Simulation summary

Within GGA-PBEsol, tetragonal KNaTa₂S₆ (P4/mmm) is found to have a cell length a of 4.796 angstrom, a lattice parameter c of 9.588 angstrom, a crystal density of 4.642 g/cm3, a mean distance to the closest neighbouring atom of 2.593 angstrom, a min. Ta–1NN distance of 2.389 angstrom and a maximum distance from Ta to its first-shell neighbors of 2.405 angstrom.
Within GGA-PBEsol, tetragonal In₃Sn (I4/mmm) is found to have a cell length a of 4.640 angstrom, a lattice parameter c of 9.611 angstrom, a crystal density of 7.433 g/cm3 and a mean distance to the closest neighbouring atom of 3.281 angstrom.
tetragonal NaLiClI (P4/mmm) was studied in GGA-PBEsol, where its cell length a equals 4.037 angstrom, its lattice parameter c equals 6.064 angstrom, its crystal density equals 3.231 g/cm3 and its mean distance to the closest neighbouring atom equals 2.855 angstrom.
hexagonal RuMoCN (P-6m2) was studied in GGA-PBEsol, where its cell length a equals 2.867 angstrom, its lattice parameter c equals 11.09 angstrom, its crystal density equals 9.383 g/cm3 and its mean distance to the closest neighbouring atom equals 2.132 angstrom.
Within GGA-PBEsol, monoclinic Cd₃ZnS₂Se₂ (Pm) (-1.2% isotropic strain within the (001) plane) is found to have a cell length a of 7.070 angstrom, a unit-cell edge length b of 4.079 angstrom, a lattice parameter c of 7.238 angstrom, a crystal density of 5.263 g/cm3, a mean distance to the closest neighbouring atom of 2.445 angstrom and a min. S–1NN distance of 2.325 angstrom.
Within GGA-PBEsol, SnSi2Ge3 (P3m1) is found to have a cell length a of 4.047 angstrom, a lattice parameter c of 9.955 angstrom, a crystal density of 4.619 g/cm3, a mean distance to the closest neighbouring atom of 2.431 angstrom, a min. Ge–1NN distance of 2.382 angstrom and a maximum distance from Ge to its first-shell neighbors of 2.639 angstrom.
orthorhombic ZrW₂HfSi₄ (Pmm2) (under an applied pressure of 4 GPa) was studied in r2SCAN meta-GGA, where its cell length a equals 3.222 angstrom, its unit-cell edge length b equals 7.852 angstrom, its lattice parameter c equals 5.032 angstrom, its crystal density equals 9.777 g/cm3 and its mean distance to the closest neighbouring atom equals 2.575 angstrom.
Within GGA-PBEsol, SiGe5N8 (Pm) (-2% biaxial strain in the (010) plane) is found to have a cell length a of 7.809 angstrom, a unit-cell edge length b of 3.083 angstrom, a lattice parameter c of 7.824 angstrom, a crystal density of 5.118 g/cm3, a mean distance to the closest neighbouring atom of 1.790 angstrom and a min. Si–1NN distance of 1.715 angstrom.
Within r2SCAN meta-GGA, orthorhombic IrGe (Pnma) is found to have a cell length a of 5.570 angstrom, a unit-cell edge length b of 3.594 angstrom, a lattice parameter c of 6.268 angstrom, a crystal density of 14.02 g/cm3, a mean distance to the closest neighbouring atom of 2.484 angstrom and a min. Ir–1NN distance of 2.484 angstrom. As measured, it has a = 5.611, b = 3.49, c = 6.281 Å (diffraction, on the paper's own axes).
Within GGA-PBEsol, trigonal AuCuSn₂ (P-3m1) (uniaxial [0001] strain of +2.4%) is found to have a cell length a of 4.196 angstrom, a lattice parameter c of 5.363 angstrom, a crystal density of 10.11 g/cm3, a mean distance to the closest neighbouring atom of 2.697 angstrom, a min. Cu–1NN distance of 2.682 angstrom and a maximum distance from Cu to its first-shell neighbors of 2.713 angstrom. In experiments on unstrained AuCuSn2 (P-3m1), a = 4.26, c = 5.269 Å (single crystal, X-ray diffraction).
Mo3ReS5Se3 (P3m1) was studied in r2SCAN+D3(BJ), where its cell length a equals 3.212 angstrom, its lattice parameter c equals 25.08 angstrom, its crystal density equals 6.456 g/cm3, its mean distance to the closest neighbouring atom equals 2.439 angstrom, its min. Re–1NN distance equals 2.366 angstrom and its maximum distance from Re to its first-shell neighbors equals 2.547 angstrom.
Within GGA-PBE, trigonal SnSiGe₂ (P3m1) (uniaxial [1-100] strain of +1.2%) is found to have a cell length a of 4.206 angstrom, a lattice parameter c of 13.70 angstrom, a crystal density of 4.658 g/cm3, a mean distance to the closest neighbouring atom of 2.506 angstrom, a min. Ge–1NN distance of 2.438 angstrom and a maximum distance from Ge to its first-shell neighbors of 2.685 angstrom.
Within GGA-PBEsol, ferroelectric orthorhombic hafnium dioxide is found to have a cell length a of 5.208 angstrom, a unit-cell edge length b of 4.998 angstrom, a lattice parameter c of 5.022 angstrom, a crystal density of 10.70 g/cm3, a mean distance to the closest neighbouring atom of 2.050 angstrom and a min. O–1NN distance of 2.021 angstrom. Experimentally, HfO2 (phase not stated) has a density of 10.108 g/cm³ (X-ray diffraction).
Within r2SCAN meta-GGA, hexagonal HfRhGe (P-62m) is found to have a cell length a of 6.570 angstrom, a lattice parameter c of 3.913 angstrom, a crystal density of 12.06 g/cm3, a mean distance to the closest neighbouring atom of 2.603 angstrom, a min. Hf–1NN distance of 2.768 angstrom and a maximum distance from Hf to its first-shell neighbors of 3.391 angstrom. Measurements on HfRhGe (P-62m) find a = 6.591, c = 3.882 Å (X-ray powder diffraction).
trigonal Al₃B₃N₄As₂ (P3m1) (under an applied pressure of 1.5 GPa) was studied in r2SCAN+D3(BJ), where its cell length a equals 2.937 angstrom, its lattice parameter c equals 20.03 angstrom, its crystal density equals 3.543 g/cm3, its mean distance to the closest neighbouring atom equals 1.837 angstrom, its min. As–1NN distance equals 2.039 angstrom and its maximum distance from As to its first-shell neighbors equals 2.504 angstrom.
Within rev-vdW-DF2, B2NP (Pmm2) (at 1.5 GPa) is found to have a cell length a of 2.825 angstrom, a unit-cell edge length b of 6.713 angstrom, a lattice parameter c of 5.043 angstrom, a crystal density of 2.313 g/cm3, a mean distance to the closest neighbouring atom of 1.561 angstrom and a min. B–1NN distance of 1.456 angstrom.
Within GGA-PBE, tetragonal SrNi₂As₂ (I4/mmm) (-2.4% isotropic strain within the (001) plane) is found to have a cell length a of 4.058 angstrom, a lattice parameter c of 11.12 angstrom, a crystal density of 6.434 g/cm3, a mean distance to the closest neighbouring atom of 2.545 angstrom, a min. Ni–1NN distance of 2.363 angstrom and a maximum distance from Ni to its first-shell neighbors of 2.363 angstrom. As measured, unstrained SrNi2As2 (ThCr2Si2-type collapsed tetragonal, I4/mmm) has a = 4.148, c = 10.231 Å (single crystal, 300 K, single-crystal XRD).
monoclinic Sn₃SiGe₄ (Cm) (uniaxial [010] strain of -1.5%) was studied in GGA-PBEsol, where its cell length a equals 14.15 angstrom, its unit-cell edge length b equals 4.143 angstrom, its lattice parameter c equals 7.361 angstrom, its crystal density equals 5.268 g/cm3, its mean distance to the closest neighbouring atom equals 2.523 angstrom and its min. Ge–1NN distance equals 2.473 angstrom.
hexagonal ferrous sulfide (P6₃/mmc) was studied in GGA-PBE, where its cell length a equals 3.333 angstrom, its lattice parameter c equals 5.098 angstrom, its crystal density equals 5.953 g/cm3 and its mean distance to the closest neighbouring atom equals 2.308 angstrom. Experiment gives it a = 3.43, c = 5.68 Å (diffraction). Experiment gives FeS (phase not stated) a density of 4.84 g/cm³ (293 K).
Within r2SCAN meta-GGA, Cd5S3Se2 (R3m) (+2% biaxial strain in the (0001) plane) is found to have a cell length a of 4.311 angstrom, a lattice parameter c of 50.92 angstrom, a crystal density of 4.962 g/cm3, a mean distance to the closest neighbouring atom of 2.580 angstrom, a min. Cd–1NN distance of 2.551 angstrom and a maximum distance from Cd to its first-shell neighbors of 2.663 angstrom.
orthorhombic PbHgSSe (Pmm2) (under an applied pressure of 1.5 GPa) was studied in GGA-PBEsol, where its cell length a equals 4.116 angstrom, its unit-cell edge length b equals 5.636 angstrom, its lattice parameter c equals 4.115 angstrom, its crystal density equals 9.025 g/cm3, its mean distance to the closest neighbouring atom equals 2.819 angstrom and its min. Pb–1NN distance equals 2.818 angstrom.
Within GGA-PBE, CdZn5O6 (Cm) is found to have a cell length a of 12.25 angstrom, a unit-cell edge length b of 3.325 angstrom, a lattice parameter c of 7.922 angstrom, a crystal density of 5.694 g/cm3, a mean distance to the closest neighbouring atom of 2.010 angstrom and a conventional unit cell angle β of 104.7 °.
Within r2SCAN meta-GGA, orthorhombic GeSi₂ (Imm2) is found to have a cell length a of 3.897 angstrom, a unit-cell edge length b of 11.68 angstrom, a lattice parameter c of 5.506 angstrom, a crystal density of 3.412 g/cm3 and a mean distance to the closest neighbouring atom of 2.369 angstrom.
hexagonal Cr₄MnIn (P6₃mc) was studied in GGA-PBE, where its cell length a equals 4.839 angstrom and its lattice parameter c equals 7.907 angstrom.